Calculated properties

Crystal  Space group  Case  Method  Remark  Result  measured
HfTaN₂  P6̄m2, no. 187  -  PBEsol  -  near-Fermi-level density of states (DOS, window half-width ≈ 0.2 eV) 0.322 states/eV per atom; average band velocity magnitude at E_F 4.955 10⁵ m/s  -
ordered Hf₀.₅Zr₀.₅TaSi₂  Pmm2, no. 25  +3% biaxial strain in the (001) plane  LDA  -  calculated E_gap 0.0 eV  -
LaMoN₃  P4mm, no. 99  -  SCAN  -  near-Fermi-level density of states (DOS, window half-width ≈ 0.2 eV) 0.084 states/eV per atom  -
CoAuSi₄  R3̄m, no. 166  +0.8% biaxial strain in the (10-10) plane  PBE  -  ε_⊥ (normal to the (101̄0) plane) -0.758 %  -
ordered In₀.₅Al₀.₅Sb  Cm, no. 8  +1% biaxial strain in the (100) plane  r2SCAN  -  calculated E_gap 0.0 eV  -
LiCu₃O₂  R3̄m, no. 166  -  PBE  -  mean atomic volume 13 Å3/atom  -
NiAs-type CoAs  -  -  r2SCAN  -  near-Fermi-level density of states (DOS, window half-width ≈ 0.2 eV) 0.592 states/eV per atom; average band velocity magnitude at E_F 5.107 10⁵ m/s  -
m-HfO₂  -  +2.4% uniaxial strain along [010]  PW91  -  calculated E_gap 4.0 eV  unstrained HfO2 (P21/c): band gap = 5.9 eV
PtNi₃SiGe₃  Pm, no. 6  -3% biaxial strain in the (001) plane  MACE-MPA-0 (machine-learned potential)  -  energy relative to the unstrained structure 16.58 meV atom⁻¹; average of the two in-plane principal stresses (tension taken as positive) -6.347 GPa  -
Zn₂HfSnO₆  R3, no. 146  +0.8% biaxial strain in the (10-10) plane  PBE  doubtful  reciprocal of the direction-averaged inverse hole effective mass 4.162 m_0  -
PTaC₂  P3m1, no. 156  -  PBE+D3(BJ)  -  ΔH_f 0.4 eV atom⁻¹  -
ordered VSe₀.₅S₀.₅  C2/m, no. 12  -  PW91  -  near-Fermi-level density of states (DOS, window half-width ≈ 0.2 eV) 0.996 states/eV per atom  -
CdAuSb  P4/nmm  at 3 GPa  vdW-DF-cx  -  DOS at E_F 0.248 states/eV per atom  -
YSiGeNbO₈  I4̄m2, no. 119  -  LDA  -  wavenumber of the lowest-lying optical phonon at the Brillouin zone centre (negative if imaginary) 87.43 cm^-1  -
LiSbTe₂  R3̄m, no. 166  -3% biaxial strain in the (0001) plane, other dimensions held  PET-OMAD-S (machine-learned potential)  -  energy relative to the unstrained structure 13.36 meV atom⁻¹; average of the two in-plane principal stresses (tension taken as positive) -2.682 GPa  -
ordered In₀.₂₅Ga₀.₅Al₀.₂₅As  Pm, no. 6  -  r2SCAN  -  calculated E_gap 0.4 eV  -